At the PET-OMat-S (machine-learned potential) level, Ag₃Cl₅ (space group C2/m, #12) (remark: doubtful: it relaxed to a cell whose proportions differ from the given one's by over 8%) shows a mean atomic volume of 27 Å3/atom.
At the r2SCAN level, BeZnS2 (space group Cm) shows a mean atomic volume of 17 Å3/atom.
At the r2SCAN+rVV10 level, Ni5Pd3Cu4Sn4 (space group Pmmm) shows a mean atomic volume of 14 Å3/atom.
According to SevenNet-l3i5 (machine-learned potential), Ag5F3Br2 (space group C2/m) (remark: doubtful: it relaxed to a cell whose proportions differ from the given one's by over 8%) has a mean atomic volume of 19 Å3/atom.
According to r2SCAN, Ta2Nb (space group I4/mmm) has a mean atomic volume of 18 Å3/atom.
According to PET-OMAD-S (machine-learned potential), AgGaSe2 (space group C2/m) has a mean atomic volume of 20 Å3/atom. As measured, AgGaSe2 (I-42d) has a volume of 24.26 Å³/atom (diffraction).
At the PBEsol level, In₅PAs₄ (space group Imm2, #44) shows a mean atomic volume of 28 Å3/atom.
According to HSE06, InAl3PAs3 (space group P3m1) has a mean atomic volume of 24 Å3/atom.
At the r2SCAN level, SrSiVBiO8 (space group P3) shows a mean atomic volume of 13 Å3/atom.
At the HSE06 level, LaLu₅Nb₂O₁₄ (space group C2/m, #12) shows a mean atomic volume of 13 Å3/atom.
According to r2SCAN+SOC, MoRu2Si (space group P4/mmm) has a mean atomic volume of 13 Å3/atom.
At the PET-OMat-S (machine-learned potential) level, TaNb₂Mo₃Co₁₅Pt₃ (space group P1, #1) shows a mean atomic volume of 12 Å3/atom.